{"compound": "BaSnS3 (barium tin sulfide)", "space_group": "Pnma, No. 62", "system": "(011) surface plane", "method": "r²SCAN", "surface energy σ [J/m²]": 0.40}
{"compound": "TiIrSi (titanium iridium silicide)", "space_group": "Pnma, No. 62", "system": "(111) surface plane", "method": "r²SCAN", "WF [eV]": 4.39}
{"compound": "ZnCuP4O12", "space_group": "C2/c, No. 15", "method": "r2SCAN+U", "magnetic moment per atom [μB per atom]": 0.00}
{"compound": "rock-salt CaS", "space_group": "Fm-3m", "method": "HSE06", "computed lowest direct bandgap [eV]": 4.32, "measured": "smallest direct gap 5.3 eV"}
{"compound": "In2GeS", "space_group": "I-42d, No. 122", "system": "(211) surface plane", "method": "r²SCAN", "surface energy σ [J/m²]": 0.56}
{"compound": "BaPdS2 (barium palladium sulfide)", "space_group": "Cmcm, No. 63", "method": "r2SCANh", "magnetic moment per atom [μB per atom]": 0.00}
{"compound": "Na3BrCl2", "space_group": "P-3m1, No. 164", "system": "(10-12) surface plane", "method": "r²SCAN", "ionization potential (IP) [eV]": 6.40}
{"compound": "hexagonal GeSb2Te4", "method": "r2SCAN+rVV10", "computed lowest direct bandgap [eV]": 0.37}
{"compound": "intermetallic Hf2Zn3", "space_group": "Cmcm, No. 63", "method": "r²SCAN", "volumetric mass density [g/cc]": 10.72, "formation energy ΔE_cp relative to the most competing phases [meV/atom]": 20, "cohesive energy (E_coh) [eV/atom]": 3.70, "D(E_F) [per eV per atom]": 0.63}
{"compound": "intermetallic Ti2MnCu", "space_group": "Fm-3m, No. 225", "system": "(111) surface plane, no spin", "method": "r²SCAN", "WF [eV]": 3.71}
{"compound": "AlCdSbTe", "space_group": "R3m, No. 160", "system": "light: lamp, lifetime: 1, gap: G0W0, bands: semilocal", "method": "G0W0 from r2SCAN, with r2SCAN's spin-orbit correction", "computed bandgap of the PV cell absorber [eV]": 1.69}
{"compound": "MgGeP2", "space_group": "I-42d, No. 122", "method": "r²SCAN", "E_f [eV/atom]": -0.40}
{"compound": "MnGa2", "space_group": "P4/mmm", "system": "(102) surface", "method": "r²SCAN", "surface energy σ [J/m²]": 1.17}
{"compound": "ScSe5 (scandium selenide)", "space_group": "Cmcm, No. 63", "method": "r²SCAN", "magnetic moment per atom [μB per atom]": 0.00}
{"compound": "ordered Mg0.8Zn0.2O", "space_group": "I4/m, No. 87", "method": "G0W0 with the Bethe-Salpeter equation (from r2SCAN)", "remark": "estimated for the indirect exciton, with the direct one at 6.53 eV", "computed optical energy gap from BSE on top of G0W0 [eV]": 5.87}
{"compound": "Tl3PmS3 (thallium promethium sulfide)", "space_group": "P2_1/m, No. 11", "method": "r2SCAN+rVV10", "modulus of rigidity [GPa]": 13, "Young's modulus [GPa]": 33}
{"compound": "Magnéli phase V5O9", "space_group": "P-1", "method": "r2SCAN+U+rVV10", "volume [Å3/atom]": 10.1, "measured": "volume 10.00 Å³/atom (diffraction)"}
{"compound": "orthorhombic Sr2SiO4", "system": "(001) surface plane", "method": "r²SCAN", "ionization potential (IP) [eV]": 4.47}
{"compound": "intermetallic FeCo6", "space_group": "C2/m, No. 12", "system": "(010) surface plane", "method": "r²SCAN", "surface energy σ [J/m²]": 2.50}
{"compound": "Fe3ZnB2 (iron zinc boride)", "space_group": "C2/m, No. 12", "method": "r²SCAN", "E_f [eV/atom]": -0.17}
{"compound": "Sc2GeS", "space_group": "R-3m, No. 166", "method": "HSE06", "computed energy band gap [eV]": 0.00}
{"compound": "VO (vanadium oxide)", "space_group": "Pmmn, No. 59", "method": "HSE06", "HSE06 Young's modulus [GPa]": 262, "shear modulus (HSE06) [GPa]": 104, "K [GPa]": 181.3}
{"compound": "SnIrTe (tin iridium telluride)", "space_group": "P2_1/c, No. 14", "method": "r²SCAN", "modulus of rigidity [GPa]": 71, "Young's modulus [GPa]": 176}
{"compound": "SbO5P", "space_group": "C2/c, No. 15", "method": "r²SCAN", "compression modulus [GPa]": 101}
{"compound": "Fe2BeSi (iron beryllium silicide)", "space_group": "I4/mmm, No. 139", "method": "PBEsol+DMFT at 600 K with a fixed double counting", "smaller of the magnetic-ion shares of the valence and conduction band edge states in DMFT, taken as 0 when no gap exists or a wide band sets it [%]": 0.00, "site-averaged persistent magnetic moment μ_Fe in DMFT [μ_B]": 0.45}
{"compound": "TiPdSi (titanium palladium silicide)", "space_group": "Pnma, No. 62", "method": "r²SCAN", "modulus of rigidity [GPa]": 94.3, "Young's modulus [GPa]": 241}
{"compound": "Bi2Ge3Se6", "space_group": "R3m, No. 160", "method": "optB86b-vdW", "E_f [eV/atom]": -0.27}
{"compound": "MgMnGe (magnesium manganese germanide)", "space_group": "P-62m, No. 189", "method": "r²SCAN", "computed energy band gap [eV]": 0.00}
{"compound": "YHfNi", "space_group": "Cmcm", "method": "r²SCAN", "compression modulus [GPa]": 81}
{"compound": "CsLiZn3O4", "space_group": "Cm", "method": "r²SCAN", "volume [Å3/atom]": 13.2}
{"compound": "Li2CaI4 (lithium calcium iodide)", "space_group": "C2/m, No. 12", "method": "HSE06", "computed energy band gap [eV]": 4.90}
{"compound": "intermetallic Fe2MnAl", "space_group": "I4/mmm, No. 139", "system": "(100) surface plane", "method": "r²SCAN", "surface energy σ [J/m²]": 1.94}